formula & symmetry & system & theory & remark & mean atomic volume [Å³/atom] & measured \\
\hline
hafnium tungsten oxide HfWO$_{5}$ & #107 & external pressure of 6 GPa & MACE-MPA-0 (machine-learned potential) & - & 18.9 & - \\
VO$_{2}$Br & #123 & - & DFT (PBE) & - & 17.1 & - \\
K2SiBrI5 & I4mm & - & DFT-LDA & - & 34.3 & - \\
B2 ZrRu & - & external pressure of 2 GPa & PET-OMat-S (machine-learned potential) & - & 17.3 & ZrRu (Pm-3m) at ambient pressure: volume = 17.21 Å³/atom (diffraction) \\
GaBN$_{2}$ & #160 & external pressure of 10 GPa & r2SCAN meta-GGA & - & 8.3 & - \\
CdZnSSe & #25 & +1.2% axial strain in the [010] direction & CHGNet 0.3.0 (machine-learned potential) & - & 24.8 & - \\
L12 Pt$_{3}$Fe & #221 & - & DFT (PBEsol) & not the ground state & 14.3 & volume = 14.42 Å³/atom (diffraction) \\
ordered HgSe$_{0.4}$Te$_{0.6}$ & #119 & - & r2SCAN meta-GGA & - & 33.2 & - \\
strontium chromium vanadium oxide Sr$_{2}$CrVO$_{6}$ & #123 & ordered, space group P4/mmm, 67% unlike pairs & DFT (PBE) & - & 11.5 & - \\
KCrAs$_{2}$O$_{7}$ & #5 & (001) in-plane biaxial strain of -3% & DFT (PBEsol) & doubtful: the cells may differ in a second way, such as a distortion that only some of them made, so their differences needn't come from the stated change & 17.5 & - \\
Ga3Al3P5As & P3m1 & - & PET-OMat-S+D3(BJ) (machine-learned potential) & - & 20.6 & - \\
chromium silicide Cr$_{3}$Si & #225 & (110) in-plane biaxial strain of +1% & MACE-MPA-0 (machine-learned potential) & - & 11.5 & unstrained Cr3Si (Pm-3n): volume = 11.81 Å³/atom (diffraction) \\
barium manganese vanadium oxide Ba$_{2}$MnVO$_{6}$ & #25 & (001) in-plane biaxial strain of +3% & DFT (PBEsol) & - & 12.5 & - \\
Cd$_{4}$Zn$_{2}$S$_{5}$Te & #156 & external pressure of 1 GPa & PET-OMAD-S (machine-learned potential) & - & 23.9 & - \\
alpha-PtO2 & P-3m1 & +1.2% biaxial strain in the (0001) plane & PET-MAD-S 1.6+D3(BJ) (machine-learned potential) & - & 11.5 & - \\
indium gallium aluminum nitride InGaAlN$_{3}$ & #36 & (010) in-plane biaxial strain of +1% & CHGNet 0.3.0 (machine-learned potential) & - & 12.7 & - \\